Calculated properties

crystal  symmetry  system  observed  method  remark  result
AlZn2Ag  R-3m  -  -  GGA-PBEsol  -  V/N 15.3 Å³/atom
ScFeBi2O6  Pc  -  -  r²SCAN+U, for one domain at 0 K  -  magnitude of the longitudinal piezoelectric coefficient d33 along c 96.7 pC/N
Zn3Ru8Te19  Pmn21  gap: HSE06, wavelength: 365, period: 100, width: 30, height: 150  -  Meep, on r²SCAN+rVV10 with the gap of HSE06  -  wire-grid polarizer extinction ratio at 365 nm 58.8 dB; WGP transmittance at 365 nm 57 %
LuBi (lutetium bismuthide)  P-6m2  -  -  Boltzmann transport in two models of scattering (r²SCAN's bands fitted to HSE06's, with spin-orbit coupling)  -  two-signed Seebeck coefficient at 600 K 0.0 uV/K
CrVO4 (chromium vanadate)  Imma  -  -  r²SCAN+U  -  formation energy from the elements -2.33 eV per atom
AgGeSbO5  Pna21  -  -  r²SCAN  -  net magnetic moment μ 0.00 μB/atom
PbSiAsO6  P312  -  -  r²SCAN+rVV10  -  ρ 6.74 g/cm^3; atomization energy per atom 5.00 eV per atom
NbW2B3  Cmcm  -  -  r²SCAN+D4  -  ρ 12.90 g/cm^3; formation energy with respect to competing phases 1 meV/atom; D(EF) 0.34 per eV per atom
Fe5Mn3O12  R-3  -  -  r²SCAN+U  -  max. atomic moment 3.98 Bohr magnetons; magnetic polarization J 0.00 T; FM stabilisation energy against the most favourable competing order -85 meV per magnetic atom
Cu3Zn2Ga  P-3m1  -  -  G0W0 from r²SCAN  a lower bound  G0W0 quasiparticle lifetime of electrons 2 eV above the Fermi level 32.9 fs; hot-electron inelastic mean free path at 2 eV calculated with G0W0 34.1 nm
ordered NaInBiSb2.5As0.5  P21/m  -  -  r²SCAN  -  formation energy from the elements -0.24 eV per atom
Au3Ag2Rb  Cmmm  -  -  r²SCAN  -  V/N 22.3 Å³/atom
NbTiHgLiO6  Pc  -  -  HSE  -  computed direct band gap 3.49 eV; computed band gap with SOC 3.45 eV; ρ 6.53 g/cm^3; formation energy with respect to competing phases 87 meV/atom
ordered SrHg1.5Cd0.5O3  P63/mcm  -  -  SCAN  -  net magnetic moment μ 0.00 μB/atom
Ga4Mg7Ba2K2F24  Fd-3m  -  -  r²SCAN, Reuss's bound at 300 K  -  bulk modulus (Reuss bound) at room temperature calculated with r²SCAN 60.1 GPa
RhH3  R-3c  -  -  r²SCAN  -  formation energy from the elements 0.10 eV per atom
Al5SiAs4  I-4  -  -  r²SCAN  -  net magnetic moment μ 0.00 μB/atom
B2AsP  P-4m2  -  -  G0W0 from r²SCAN (with r²SCAN's spin-orbit coupling added)  -  computed direct QP gap (G₀W₀+SOC) 2.15 eV; computed minimum direct gap minus fundamental gap from G0W0 with spin-orbit coupling 0.17 eV
luzonite-type In0.75Ga0.25As  P-43m  -  In0.75Ga0.25As (alloy, F-43m): band gap 0.57 eV (12 K, band-to-band photoluminescence peak)  HSE  -  computed direct band gap 0.58 eV
In2AsP  P-4m2  -  -  r²SCAN+rVV10  -  ρ 5.20 g/cm^3; formation energy with respect to competing phases 5 meV/atom; atomization energy per atom 3.33 eV per atom
Hf2Mg6N6ClF  Fm-3m  -  -  r²SCAN  -  formation energy from the elements -1.58 eV per atom
rock-salt strontium oxide  Fm-3m  -  -  r²SCAN  -  lattice thermal conductivity along the a axis at 600 K from the Boltzmann transport equation with r2SCAN 5.91 W/(m K); κ_lat,b (600 K, BTE, r2SCAN) 5.91 W/(m K); lattice contribution to the c-axis thermal conductivity at 600 K from Boltzmann transport theory at the r2SCAN level 5.91 W/(m K); MFP below which phonons contribute 50% of κ_lat at 600 K (r²SCAN, BTE) 39.7 nm; mean κ_lat at 600 K with no phonon–isotope scattering (r2SCAN phonon BTE) 5.91 W/(m K); four-phonon contribution to the total scattering rate of heat-carrying phonons at 600 K (BTE, r2SCAN) 20.0 %
Pb2In5Te2  P4/nmm  -  -  r²SCAN+rVV10  -  V/N 30.0 Å³/atom
ZnCu2SiTe4  I-42m  -  -  HSE06+D3  -  static dielectric constant κ 10.4
Co4Fe3Mn2  I4/mmm  -  -  r²SCAN  -  net magnetic moment μ 0.00 μB/atom
Pd4CuO5  Cccm  -  -  r²SCAN+U  -  net magnetic moment μ 0.00 μB/atom
Mg2YSbO6  C2/m  -  -  r²SCAN  -  formation energy from the elements -2.68 eV per atom
2H-niobium disulfide  P63/mmc  start: r²SCAN  -  G0W0 from r²SCAN  -  hot-electron inelastic mean free path at 5 eV calculated with G0W0 0.4 nm
Be2CuBS4  Pmn21  temperature: 300  -  Boltzmann equation in r²SCAN  -  average lattice thermal conductivity at room temperature (r2SCAN) 17.8 W/(m K); r2SCAN BTE phonon thermal conductivity κph in the direction of poorest heat conduction at room temperature 16.08 W/(m K); max/min LTC anisotropy at room temperature (DFT-r2SCAN + BTE) 1.22; average frequency-normalised phonon linewidth at room temperature (Boltzmann transport, r2SCAN) 0.84 %; off-diagonal share of the lattice thermal conductivity at room temperature from r2SCAN Boltzmann transport 1.30 %
NaLuMg6S8  Immm  -  -  HSE  -  V/N 18.4 Å³/atom
BaZnSiO4  P63  -  -  r²SCAN+rVV10  -  net magnetic moment μ 0.00 μB/atom
Ru3MoY2  R-3m  -  -  r²SCAN  the magnetic order is undecided  max. atomic moment 0.31 Bohr magnetons; magnetic polarization J 0.08 T; magnitude of the spin polarization at the Fermi level 8 %; FM stabilisation energy against the most favourable competing order 0.0 meV per magnetic atom